Computed values

Compound, Space group, Case, experimental value, Theory, Remark, Result
cubic SrTiO3, -, -, "highest zone-centre phonon 546 cm⁻¹ (cubic perovskite, earlier experimental reports)", GGA-PBEsol, without LO-TO splitting, maximum zone-center phonon frequency (no LO-TO splitting) 534 cm^-1
hexagonal close-packed V, -, -, V (Im-3m): volume 13.88 Å³/atom (diffraction), PET-MAD-S 1.6 (machine-learned potential), -, volume per atom 13.7 Å³/atom
orthorhombic LaTiO3, Pnma, -0.75% biaxial strain in the (001) plane, -, GGA-PBEsol, -, first-shell O bond distance (max.) 2.002 angstrom; lattice strain Δd/d0 of the (001) planes 0.815 %
PtPdAu2, P2/m, -, -, EAM (force field), -, compression modulus 191 GPa
ZnNi3O4, R-3m, +2% biaxial strain in the (0001) plane, -, PET-OMat-S (machine-learned potential), -, volume per atom 9.9 Å³/atom
Al2AsSb, R3m, +2.4% biaxial strain in the (10-10) plane, -, revPBE+D3(BJ), -, min. optical phonon freq. at Γ (imag. as negative) 59.93 cm^-1
Zn2As2O7, C2/m, "+1.5% biaxial strain in the (100) plane, other dimensions held", -, GGA-PBE, -, theoretical lowest direct bandgap 1.950 eV
Mn2AsCl, P4mm, +2.4% biaxial strain in the (001) plane, -, rev-vdW-DF2, -, volume per atom 20.6 Å³/atom
ZnAs, Pbca, +2.4% axial strain in the [010] direction, "unstrained ZnAs (Pbca): volume 19.46 Å³/atom (100 K, diffraction)", GGA-PBE, -, volume per atom 20.3 Å³/atom
1T-SnSe2, P-3m1, +2% (0001) biaxial strain, -, PBEsol+D3(BJ), without LO-TO splitting, maximum zone-center phonon frequency (no LO-TO splitting) 229 cm^-1
Ti3MoS2Se6, P3m1, using the W3MoS2Se6 cell parameters, -, rev-vdW-DF2, -, "near-Fermi-level density of states (DOS, window half-width ≈ 0.4 eV) 0.426 states/eV per atom"
ordered SnS0.5Te0.5, Pm, -0.75% (010) biaxial strain, -, GGA-PBEsol, -, total energy per atom referenced to zero strain 0.848 meV/atom; ⟨σ∥⟩ (tension positive) -0.450 GPa
RuPtNi4Si6, I-42m, -, -, GGA-PBEsol, -, volume per atom 13.4 Å³/atom
Cs2LiAsI6, P4/mmm, +2% (001) biaxial strain, -, PBE+D3(BJ), -, "near-Fermi-level density of states (DOS, window half-width ≈ 0.2 eV) 0.388 states/eV per atom"
ordered Mg0.5Zn0.5SiO3, R3, -, -, r²SCAN, doubtful: it includes the strain energy of another functional's geometry, formation energy -2.71 eV/atom
CdMnTe2, P-3m1, -, -, PBE+SOC, -, largest on-site spin moment 4.232 μB